Computed values

| formula | symmetry | functional | remark | calculated band-gap energy [eV] | experiment |
|---|---|---|---|---|---|
| monoclinic CaAuSi2 | P2_1/m, #11 | r2SCAN | - | 0.00 | - |
| trigonal Mg3TiZn8 | P3m1, #156 | r2SCAN | - | 0.00 | - |
| orthorhombic In4I3Cl | Cmmm, #65 | HSE06 | - | 1.27 | - |
| Ba8Nb7O24 | P3m1 | HSE06 | - | 0.00 | - |
| tetragonal La2AgGa10 | I4/mmm, #139 | r2SCAN | - | 0.00 | - |
| rhombohedral La2GeS | R-3m, #166 | HSE06 | - | 0.00 | - |
| NZP-type KZr2(AsO4)3 | - | HSE06 | - | 6.28 | - |
| orthorhombic Cu2SiSe3 | Cmc2_1, #36 | HSE06 | - | 1.70 | - |
| rhombohedral Nd5Pm3N8 | R-3m, #166 | HSE06 | 4f levels left out | 0.59 | - |
| Sr2ZnP2 | Ibam | HSE06 | - | 1.40 | - |
| triclinic C13H10ClNO | P-1, #2 | r²SCAN+rVV10 | - | 3.26 | - |
| rhombohedral Ti2GaC | R-3m, #166 | r2SCAN | - | 0.00 | - |
| TaS5 | P21/m | HSE06 | - | 0.00 | - |
| orthorhombic RbTmHgTe3 | Cmcm, #63 | HSE06 | 4f levels left out | 1.62 | - |
| tetragonal Y2Cu2O2TeSe | P4mm, #99 | r2SCAN | - | 1.57 | - |
| monoclinic TlAgInCl6 | C2, #5 | HSE06 | - | 1.10 | - |
| Ra2YNbO6 | Fm-3m | r2SCAN | - | 3.49 | - |
| SrB4O6F2 | P-1 | HSE06 | - | 7.77 | - |
| monoclinic Li2In2SiSe6 | Cc, #9 | r²SCAN+rVV10 | - | 1.95 | optical gap = 2.54 eV (at an unstated temperature) |
| cotunnite (PbCl2) | Pnma | HSE06 | - | 3.97 | band gap = 4.86 eV (orthorhombic, 5 K, from n=1 and n=2 excitons, assumed hydrogenic, exciton series) |
| FeAgZn2 | R-3m | r2SCAN | - | 0.00 | - |
| Sr3Ga2O6 | I4/mmm | HSE06 | - | 2.85 | - |
| orthorhombic BiCr2TiO8 | Cmmm, #65 | r²SCAN+U | - | 0.00 | - |
| tetragonal MgPtAu2 | I-4m2, #119 | HSE06 | - | 0.00 | - |